Calculated properties

monoclinic Au2MgF8 (C2/m)
functional: r²SCAN+rVV10
remark: without LO-TO splitting
highest Γ-point phonon frequency: 616 cm⁻¹

triclinic Pu3CaCs2O12 (P-1)
functional: r2SCAN
remark: has imaginary modes; without LO-TO splitting
highest Γ-point phonon frequency: 753 cm⁻¹

L12 ScPd3 (Pm-3m)
functional: r2SCAN
remark: without LO-TO splitting
highest Γ-point phonon frequency: 204 cm⁻¹

cubic MoSBr (F-43m)
functional: r2SCAN
remark: without LO-TO splitting
highest Γ-point phonon frequency: 466 cm⁻¹

hexagonal Al9Ni2Sr (P6/mmm)
functional: r2SCAN
remark: without LO-TO splitting
highest Γ-point phonon frequency: 460 cm⁻¹

monoclinic MnAg2Sb2S6 (C2/m)
functional: r2SCAN
remark: without LO-TO splitting
highest Γ-point phonon frequency: 267 cm⁻¹

hexagonal MnBaSi3O9 (P-6c2)
functional: r²SCAN+U
remark: without LO-TO splitting
highest Γ-point phonon frequency: 1129 cm⁻¹

monoclinic Np2Sr2O7 (P21/m)
functional: r2SCAN
remark: without LO-TO splitting
highest Γ-point phonon frequency: 685 cm⁻¹

monoclinic ordered ZnSnAs0.5P1.5 (C2)
functional: r2SCAN
remark: without LO-TO splitting
highest Γ-point phonon frequency: 344 cm⁻¹

sinhalite (AlMgBO4)
functional: r2SCAN
remark: without LO-TO splitting
highest Γ-point phonon frequency: 1089 cm⁻¹

orthorhombic C2H6AlBr3Te (Pbcm)
functional: r²SCAN+rVV10
remark: without LO-TO splitting
highest Γ-point phonon frequency: 3180 cm⁻¹

orthorhombic VCuO4 (Imma)
functional: r²SCAN+rVV10
remark: without LO-TO splitting
highest Γ-point phonon frequency: 909 cm⁻¹

1T-moly disulfide (P-3m1)
functional: r²SCAN+rVV10
remark: has imaginary modes; without LO-TO splitting
highest Γ-point phonon frequency: 401 cm⁻¹
experimental value: MoS2 (P63/mmc): highest zone-centre phonon = 470 cm⁻¹ (300 K, infrared reflectivity)

triclinic Te2O3F2 (P-1)
functional: r²SCAN+rVV10
remark: without LO-TO splitting
highest Γ-point phonon frequency: 733 cm⁻¹

tetragonal Ag2KSbS4 (I-42m)
functional: r²SCAN+rVV10
remark: has imaginary modes; without LO-TO splitting
highest Γ-point phonon frequency: 379 cm⁻¹

orthorhombic TaAlMg2N4 (Pmn21)
functional: r2SCAN
remark: without LO-TO splitting
highest Γ-point phonon frequency: 848 cm⁻¹

monoclinic sodium tetrafluoroantimonate(III) (P21/c)
functional: r²SCAN+rVV10
remark: without LO-TO splitting
highest Γ-point phonon frequency: 572 cm⁻¹

rhombohedral VTiO3 (R3c)
functional: r²SCAN+U
remark: without LO-TO splitting
highest Γ-point phonon frequency: 644 cm⁻¹

orthorhombic GaAg2SbS4 (Pmn21)
functional: r2SCAN
remark: without LO-TO splitting
highest Γ-point phonon frequency: 371 cm⁻¹

Ni3B7O13Cl (F-43c)
functional: r²SCAN+U
remark: has imaginary modes; without LO-TO splitting
highest Γ-point phonon frequency: 1268 cm⁻¹

gamma-cupric molybdate
functional: r2SCAN
remark: without LO-TO splitting
highest Γ-point phonon frequency: 972 cm⁻¹

monoclinic Hg3Tl2S4 (C2/c)
functional: r²SCAN+rVV10
remark: without LO-TO splitting
highest Γ-point phonon frequency: 352 cm⁻¹

rhombohedral Bi2SrSe4 (R-3m)
functional: r²SCAN+rVV10
remark: without LO-TO splitting
highest Γ-point phonon frequency: 180 cm⁻¹

half-Heusler CuMgSb
functional: r2SCAN
remark: without LO-TO splitting
highest Γ-point phonon frequency: 214 cm⁻¹